Simulation summary

1. InGa₂B₃N₆ in P3m1, No. 156: revTPSS calculated band gap 0.38 eV
2. ZrNb7N8 in C2/m, +2% biaxial strain in the (010) plane: r2SCAN calculated band gap 0.00 eV
3. Cu3Au-type Zn₃Mn, at the lattice parameters of VZn₃: PBE calculated band gap 0.00 eV
4. MoTe2, sheet, +6% biaxial strain in its plane: HSE06 calculated band gap 0.99 eV
5. ordered In₀.₅Ga₀.₅P in P4̄m2, No. 115, at the lattice parameters of InGaAs₂: LDA calculated band gap 0.28 eV [measured: unstrained In0.5Ga0.5P (alloy, F-43m): band gap = 1.9 eV (295 K)]
6. diindium trisulfide in Cc, No. 9: rev-vdW-DF2 calculated band gap 1.53 eV [measured: In2S3 (I41/amd): band gap = 1.96 eV]
7. VInSr₂O₆ in Fm3̄m, No. 225: r2SCAN calculated band gap 1.97 eV
8. SnHfZn₄O₈ in P2/m, No. 10: PBEsol calculated band gap 1.46 eV
9. In2SeS, sheet, +0.5% biaxial strain in its plane: optB88-vdW calculated band gap 1.46 eV
10. Ga₃In₂AlN₆ in Cm, No. 8: HSE06@PBE calculated band gap 2.06 eV
11. niobium(IV) oxide in I4₁/a, No. 88, -1.5% isotropic strain within the (001) plane: r2SCAN calculated band gap 0.52 eV [measured: NbO2 (distorted rutile, body-centred tetragonal, I41/a): band gap = 0.88 eV (film, resistance versus temperature)]
12. SnCu₂O₄ in I4̄2m, No. 121: r2SCAN+rVV10 calculated band gap 0.00 eV